First-principles data

According to PET-MAD-S 1.6 (machine-learned potential), IrMo₆Pt (space group P-4m2, No. 115) (2/2 superlattice) has a V/N of 15.4 Å³/atom.

According to MACE-MPA-0 (machine-learned potential), O₆SnSr₂Zr (space group P4/mmm, No. 123) has a V/N of 14.3 Å³/atom.

At the LDA level, Cu₂NiSn (space group Cmcm, No. 63) shows a V/N of 13.0 Å³/atom. Experimentally, Cu2NiSn (Fm-3m) has a volume of 13.26 Å³/atom (diffraction).

According to SevenNet-0 (machine-learned potential), AlGaN₄Sc₂ (space group P4/mmm, No. 123) (1/1 superlattice) has a V/N of 10.4 Å³/atom.

At the PET-MAD-S 1.6 (machine-learned potential) level, GeNbSi₃W (space group Cm, No. 8) shows a V/N of 14.3 Å³/atom.

According to MEAM (force field), CoFeMn (space group I4mm, No. 107) has a V/N of 11.7 Å³/atom.

At the LDA level, Au₂PdPt (space group P-6m2, No. 187) (1/1 superlattice) shows a V/N of 15.6 Å³/atom.

According to PBE, GeHfSiTi (space group Pm, No. 6) has a V/N of 16.8 Å³/atom.

At the PET-OMat-S (machine-learned potential) level, Co₂Fe₂NiPd (space group P3m1, No. 156) (1/1 superlattice) shows a V/N of 11.8 Å³/atom.

According to PBE, Cu2TlInSe2S2 (space group P-4) (2 + 2 superlattice) has a V/N of 24.2 Å³/atom.

According to PBEsol, AuPtY₂Zn₂ (space group P4mm, No. 99) (1/1 superlattice) has a V/N of 19.1 Å³/atom.

According to PBE, Ga₂PSb (space group P-4m2, No. 115) has a V/N of 25.2 Å³/atom.

At the r2SCAN level, ZrSiN2O (space group Cc) shows a V/N of 15.4 Å³/atom.

At the PET-OMAD-S (machine-learned potential) level, AsNbPTa (space group Imm2, No. 44) shows a V/N of 16.3 Å³/atom.

At the LDA level, Co₂Ir₂PtRu (space group Pm, No. 6) (2/2 superlattice) shows a V/N of 12.8 Å³/atom.

According to PET-OMat-S (machine-learned potential), HfO₄Zr (space group I-4m2, No. 119) (1/1 superlattice) has a V/N of 14.4 Å³/atom.

At the AM05 level, CdHgSSe (space group R3m, No. 160) shows a V/N of 27.7 Å³/atom.

At the LDA level, In₄PSb₃ (space group P-43m, No. 215) shows a V/N of 31.1 Å³/atom.

At the PBE level, Mo₂TaTi₂V (space group Pmma, No. 51) (2/2 superlattice) shows a V/N of 16.6 Å³/atom.

According to PBEsol, AsGa₄N₂P (space group Pm, No. 6) (1/1 superlattice) has a V/N of 15.8 Å³/atom.

At the GFN1-xTB (tight binding) level, MoSSe₃W (space group P3m1, No. 156) (2/2 superlattice) shows a V/N of 18.7 Å³/atom.

At the Stillinger-Weber (force field) level, HgSTeZn (space group P3m1, No. 156) shows a V/N of 26.6 Å³/atom.

At the SevenNet-l3i5 (machine-learned potential) level, MgO₂Zn (space group P4/mmm, No. 123) shows a V/N of 9.9 Å³/atom.

According to PET-MAD-S 1.6 (machine-learned potential), alpha-Ti has a V/N of 17.4 Å³/atom. In experiments on it, the volume is 17.66 Å³/atom (diffraction).

According to SevenNet-l3i5 (machine-learned potential), Co₂GeNi₂Si₃ (space group P1, No. 1) (2/2 superlattice) (remark: doubtful: it relaxed to a cell whose proportions differ from the given one's by over 8%) has a V/N of 12.4 Å³/atom.

According to PBEsol, Hg₂Nb₃Zr₃ (space group P321, No. 150) (3/3 superlattice) has a V/N of 19.4 Å³/atom.

According to LDA, Pb₂SSeSn₂Te₂ (space group P4/mmm, No. 123) (2/2 superlattice) has a V/N of 28.8 Å³/atom.

At the vdW-DF-C09 level, Se₂Te₂VW (space group P3m1, No. 156) shows a V/N of 22.4 Å³/atom.

According to PBEsol, LiMgAs (space group P4/nmm) has a V/N of 17.2 Å³/atom.

At the LDA level, SSeTi₂ (space group P2₁/c, No. 14) (2/2 superlattice) (remark: doubtful: this method may have relaxed the cell to another structure than the given one) shows a V/N of 15.1 Å³/atom.

At the r2SCAN level, A15 Nb3Sn (space group Pm-3n) shows a V/N of 18.6 Å³/atom. Experimentally, it has a volume of 18.64 Å³/atom (diffraction).

At the r2SCAN level, PdPtCd4Zn2 (space group Pmm2) (2 + 2 superlattice) shows a V/N of 17.2 Å³/atom.